{"compound": "Pd3Al2Ge4", "space_group": "I4/mcm", "method": "r2SCAN", "ρ_calc [g/cc]": 7.49, "energy relative to the most stable decomposition products [meV per atom]": 277, "E_coh per atom [eV/atom]": 4.12, "DOS at the Fermi level [per eV per atom]": 0.32}
{"compound": "Cs2PbBi2Te5", "space_group": "R3m", "method": "HSE06", "calculated electronic band gap [eV]": 1.23}
{"compound": "NdPd2As2", "space_group": "I4/mmm", "method": "r2SCAN+rVV10", "ρ_calc [g/cc]": 8.93, "energy relative to the most stable decomposition products [meV per atom]": 34, "DOS at the Fermi level [per eV per atom]": 0.28}
{"compound": "Cd2SbP2I", "space_group": "C2/c", "method": "r2SCAN, of the electrons alone", "birefringence": 0.049, "refractive index": 3.074}
{"compound": "ScGaS2", "space_group": "R-3m", "method": "HSE06", "calculated electronic band gap [eV]": 0.87}
{"compound": "BaTaNbO6", "space_group": "Pc", "method": "r2SCANh", "E_form [eV/atom]": -3.22}
{"compound": "Hf2Al", "space_group": "I4/mcm", "method": "r2SCAN+rVV10", "transport spin polarization (negative if minority spins dominate) [%]": 0.0, "Fermi velocity (RMS average) [10⁵ m/s]": 3.40, "smallest principal plasma frequency [eV]": 3.01, "resistivity × mean free path (ρλ) [10⁻¹⁶ Ω m²]": 13.8, "resistivity times electron mean free path along the axis where the product is smallest [10⁻¹⁶ Ω m²]": 9.1, "resistivity–mean free path product along the least favorable axis [10⁻¹⁶ Ω m²]": 18.5}
{"compound": "SrAu2Si2", "space_group": "P4/nmm", "method": "r2SCAN", "V/N [Å³ per atom]": 19.9, "observed": "SrAu2Si2 (I4/mmm): volume = 19.36 Å³/atom (diffraction)"}
{"compound": "Lu2O2ICl", "space_group": "P4/nmm", "method": "rev-vdW-DF2", "V/N [Å³ per atom]": 19.4}
{"compound": "Sr2GaTaO6", "space_group": "I4/m", "method": "HSE06", "calculated minimum direct band gap [eV]": 5.69}
{"compound": "elpasolite Cs2KCoF6", "method": "r2SCAN+U", "ρ_calc [g/cc]": 4.35, "energy relative to the most stable decomposition products [meV per atom]": -45}
{"compound": "ThRuTe", "space_group": "F-43m", "method": "r2SCAN", "static dielectric constant": 39.8}
{"compound": "YBiO2Br2", "space_group": "R3m", "method": "r2SCAN", "V/N [Å³ per atom]": 22.6}
{"compound": "Mg6SbPN2", "space_group": "P4/mmm", "method": "r2SCAN", "remark": "without LO-TO splitting", "highest phonon wavenumber at q = 0 (without LO–TO splitting) [cm⁻¹]": 582}
{"compound": "C11b NbSi2", "space_group": "I4/mmm", "method": "isotropic Eliashberg theory in PBEsol", "isotropic Migdal–Eliashberg critical temperature [K]": 0.0, "observed": "NbSi2 (P6222): superconducting temperature = 0.13 K"}
{"compound": "FeSbTe", "space_group": "P2_1/c", "method": "r2SCAN", "E_form [eV/atom]": -0.01}